Computed values

| formula | space group | case | method | remark | result | lab value |
|---|---|---|---|---|---|---|
| orthorhombic tridymite (SiO2) | C2221 | - | GGA-PBEsol | - | lattice constant a 5.001 Å; lattice constant b 8.876 Å; lattice constant c 8.317 Å; density 2.162 g/cm³; mean distance to the nearest neighbour 1.615 Å; shortest distance from O to its first shell of neighbours 1.610 Å | a = 5.034, b = 8.755, c = 8.212 Å (diffraction, on the paper's own axes), density 2.26 g/cm³ (α-tridymite) |
| VW4Ge3Si7 | Cm | - | GGA-PBEsol | - | lattice constant a 19.86 Å; lattice constant b 4.552 Å; lattice constant c 4.564 Å; density 9.725 g/cm³; mean distance to the nearest neighbour 2.576 Å; β of the conventional cell 96.43 ° | - |
| W2SSe3 | P2/m | -1% biaxial strain in the (001) plane | PBE+D3(BJ) | - | lattice constant a 5.565 Å; lattice constant b 3.216 Å; lattice constant c 12.71 Å; density 9.297 g/cm³; mean distance to the nearest neighbour 2.465 Å; shortest distance from S to its first shell of neighbours 2.399 Å | - |
| Ga4AlAs5 | I-4 | - | GGA-PBEsol | - | lattice constant a 8.961 Å; lattice constant c 5.667 Å; density 4.966 g/cm³; mean distance to the nearest neighbour 2.453 Å | - |
| In4TeSeS2 | P3m1 | ε_biax = +0.5% in the (0001) plane | PBE+D3(BJ) | - | lattice constant a 4.059 Å; lattice constant c 16.58 Å; density 5.125 g/cm³; mean distance to the nearest neighbour 2.657 Å; shortest distance from S to its first shell of neighbours 2.582 Å; longest distance from S to its first shell of neighbours 2.584 Å | - |
| Mg2Co3Ni3C2 | P-4m2 | - | GGA-PBEsol | - | lattice constant a 3.742 Å; lattice constant c 7.514 Å; density 6.715 g/cm³; mean distance to the nearest neighbour 2.025 Å | - |
| Sn4CuAg11 | Fmm2 | ε_biax = -1.5% in the (010) plane | r²SCAN | - | lattice constant a 9.407 Å; lattice constant b 12.12 Å; lattice constant c 10.25 Å; density 9.811 g/cm³; mean distance to the nearest neighbour 2.876 Å; shortest distance from Ag to its first shell of neighbours 2.865 Å | - |
| ZnB2CSi | Pmn2_1 | pressure: 6 GPa | GGA-PBEsol | - | lattice constant a 2.836 Å; lattice constant b 10.19 Å; lattice constant c 3.849 Å; density 3.797 g/cm³; mean distance to the nearest neighbour 1.833 Å; shortest distance from B to its first shell of neighbours 1.586 Å | - |
| B1 lanthanum arsenide | - | - | GGA-PBE | - | lattice constant a 6.195 Å; density 5.973 g/cm³; mean distance to the nearest neighbour 3.098 Å; shortest distance from La to another atom 3.098 Å | a = 6.15 Å (NaCl structure) |
| α-GeTe | R3m | -0.8% biaxial strain in the (0001) plane | GGA-PBEsol | - | lattice constant a 4.129 Å; lattice constant c 10.54 Å; density 6.406 g/cm³; mean distance to the nearest neighbour 2.822 Å; shortest distance from Ge to its first shell of neighbours 2.822 Å; longest distance from Ge to its first shell of neighbours 3.116 Å | unstrained GeTe (R3m): a = 4.163 Å (powder X-ray diffraction), density 6.14 g/cm³ |
| Al9Co2Gd | P6/mmm | - | PBE+U | - | lattice constant a 7.864 Å; lattice constant c 3.819 Å | - |
| BAlSb2 | P-4m2 | +1.2% strain applied along the [110] axis | GGA-PBE | - | lattice constant a 4.045 Å; lattice constant c 5.912 Å; density 4.830 g/cm³; mean distance to the nearest neighbour 2.448 Å; shortest distance from B to its first shell of neighbours 2.385 Å; longest distance from B to its first shell of neighbours 2.385 Å | - |
| lithium orthotantalate (Li3TaO4) | Pmn2_1 | - | r²SCAN | - | lattice constant a 6.510 Å; lattice constant b 5.606 Å; lattice constant c 4.894 Å; density 4.941 g/cm³; mean distance to the nearest neighbour 1.892 Å; shortest distance from Li to its first shell of neighbours 1.949 Å | - |
| PtNi3Si4 | Pm | -1.5% biaxial strain in the (001) plane | GGA-PBEsol | - | lattice constant a 5.140 Å; lattice constant b 3.355 Å; lattice constant c 5.758 Å; density 8.085 g/cm³; mean distance to the nearest neighbour 2.291 Å; shortest distance from Pt to its first shell of neighbours 2.357 Å | - |
| AlScN2 | R-3m | - | LDA | - | lattice constant a 3.002 Å; lattice constant c 29.35 Å; density 4.348 g/cm³; mean distance to the nearest neighbour 2.105 Å; shortest distance from N to its first shell of neighbours 2.060 Å; longest distance from N to its first shell of neighbours 2.174 Å | - |
| Al7GaP8 | Pm | +2% strain applied along the [010] axis | r²SCAN | - | lattice constant a 6.332 Å; lattice constant b 7.886 Å; lattice constant c 6.646 Å; density 2.534 g/cm³; mean distance to the nearest neighbour 2.369 Å; shortest distance from Ga to its first shell of neighbours 2.368 Å | - |
| Pd2NiGe2Si | P-4m2 | - | GGA-PBEsol | - | lattice constant a 3.346 Å; lattice constant c 7.745 Å; density 8.519 g/cm³; mean distance to the nearest neighbour 2.491 Å; shortest distance from Ge to its first shell of neighbours 2.554 Å; longest distance from Ge to its first shell of neighbours 2.966 Å | - |
| Li2InSn | P63/mmc | at 2 GPa | GGA-PBEsol | - | lattice constant a 4.862 Å; lattice constant c 8.443 Å; density 4.754 g/cm³; mean distance to the nearest neighbour 2.798 Å; mean distance from the Sn site to its 3 nearest neighbours 2.807 Å | - |
| Ge2SiC | P-6m2 | at 4 GPa | rev-vdW-DF2 | - | lattice constant a 3.754 Å; lattice constant c 5.536 Å; density 4.556 g/cm³; mean distance to the nearest neighbour 2.167 Å; shortest distance from Ge to its first shell of neighbours 2.167 Å; longest distance from Ge to its first shell of neighbours 2.167 Å | - |
| CdZnTiSe4 | I-4 | +3% biaxial strain in the (001) plane | GGA-PBEsol | - | lattice constant a 5.735 Å; lattice constant c 10.95 Å; density 4.994 g/cm³; mean distance to the nearest neighbour 2.450 Å; shortest distance from Se to its first shell of neighbours 2.406 Å; longest distance from Se to its first shell of neighbours 2.640 Å | - |
| Ga2S2Te | I4_1md | ε_biax = +2.4% in the (001) plane | GGA-PBEsol | - | lattice constant a 7.226 Å; lattice constant c 9.962 Å; density 4.229 g/cm³; mean distance to the nearest neighbour 2.351 Å; shortest distance from Ga to its first shell of neighbours 2.294 Å; longest distance from Ga to its first shell of neighbours 2.578 Å | - |
| Pb4C3Ge | Amm2 | -1% biaxial strain in the (010) plane | r²SCAN | - | lattice constant a 3.835 Å; lattice constant b 8.043 Å; lattice constant c 11.23 Å; density 8.985 g/cm³; mean distance to the nearest neighbour 2.358 Å; shortest distance from C to its first shell of neighbours 2.288 Å | - |
| Fe2SrP4O14 | P-1 | ε_biax = -1.5% in the (001) plane | GGA-PBEsol | not the ground state | lattice constant a 4.745 Å; lattice constant b 7.039 Å; lattice constant c 7.959 Å; density 3.581 g/cm³; mean distance to the nearest neighbour 1.614 Å; shortest distance from Fe to its first shell of neighbours 1.936 Å | Fe2SrP4O14 (P-1): a = 4.795, b = 7.108, c = 7.83 Å (diffraction, on the paper's own axes) |
| Fe3Ni3C2 | C2 | -3% uniaxial strain along [001] | GGA-PBEsol | - | lattice constant a 7.885 Å; lattice constant b 4.623 Å; lattice constant c 4.176 Å; density 8.019 g/cm³; mean distance to the nearest neighbour 1.875 Å; shortest distance from Fe to its first shell of neighbours 1.875 Å | - |